First-principles data

Within rigid-ion Morse (force field), Al2O3 (Cmc2_1) is found to have a volume of 11.9 Å³/atom. When Al2O3 (R-3c) is measured, the volume is 8.47 Å³/atom (300 K, diffraction).
Na2LaBiSe4 (P2/m) was studied in r2SCAN+SOC, where its formation energy equals -1.40 eV/atom.
Within PET-OMat-S (machine-learned potential), Ta2Si3C4Ge (I-4m2) ((110) biaxial strain, ε_∥ = -4.5%, ε_⊥ = 0) is found to have a lowest optical phonon at the zone centre (negative if imaginary) of 37.84 cm⁻¹.
Al3PAs2 (P3m1) was studied in B1WC, where its computed band gap equals 2.35 eV.
Within MACE-MPA-0 (machine-learned potential), LaZrAs2 (R-3m) is found to have a shear modulus (Hill average) of 57.23 GPa, a Young's modulus (Hill average) of 142.2 GPa, an elastic constant C11 of 156.4 GPa, an elastic constant C12 of 43.79 GPa, an elastic constant C13 of 69.03 GPa and an elastic constant C33 of 152.7 GPa.
Within SevenNet-l3i5 (machine-learned potential), Ti2Se (P63/mmc) (remark: without LO-TO splitting) is found to have a highest zone-center phonon frequency of 327 cm-1.
LiSe8 (C2/m) was studied in rVV10, where its density equals 4.465 g/cm³, its mean distance to the nearest neighbour equals 2.283 Å, its lattice constant a equals 11.27 Å, its lattice constant b equals 8.301 Å, its lattice constant c equals 5.567 Å and its β of the conventional cell equals 114.2 °.
MgSnO3 (P2_1/m) (+3% equibiaxial strain in (001)) was studied in HSE06+D3(BJ), where its lowest optical phonon at the zone centre (negative if imaginary) equals 93.92 cm⁻¹.